Simulation summary

Compound  Symmetry  System  Method  Remark  Result  experiment
InScN2  P3m1  -  PET-OMat-S (machine-learned potential)  -  elastic constant C44 57.24 GPa  -
Ba2LaNbO6 (barium lanthanum niobium oxide)  No. 12  -1.5% (010) biaxial strain  DFT-PBEsol  -  mean electron effective mass 0.77 m_e  -
AlW  Cmmm  on the lattice of TiW  MACE-MPA-0 (machine-learned potential)  -  lowest optical phonon at the zone centre (negative if imaginary) -91.05 cm⁻¹  -
ScGe2BiO6  No. 38  -  SevenNet-0 (machine-learned potential)  -  volume 15 Å³/atom  -
Ni-Cu-Sn compound Ni3Cu3Sn2  No. 25  sheared by +4.5% between the [010] and [001] axes  DFT (LDA)  -  density of states within about 0.2 eV of the Fermi level 0.540 states/eV per atom  -
orthorhombic YBa2Cu3O7  -  +1% (001) biaxial strain  PET-MAD-S 1.6 (machine-learned potential)  -  energy relative to the unstrained cell 2.626 meV/atom; mean in-plane stress, positive in tension 3.125 GPa  -
WRuIr2O8 (tungsten ruthenium iridium oxide)  No. 65  -1% (010) biaxial strain  DFT-r2SCAN  -  density of states within about 0.4 eV of the Fermi level 0.322 states/eV per atom  -
rhombohedral caesium germanium chloride  -  uniaxial strain ∥ [1-100]: +1.5%  DFT-PBE  without LO-TO splitting  highest zone-center phonon frequency 228 cm-1  unstrained CsGeCl3 (R3m): highest zone-centre phonon = 237 cm⁻¹ (powder, unpolarised Raman)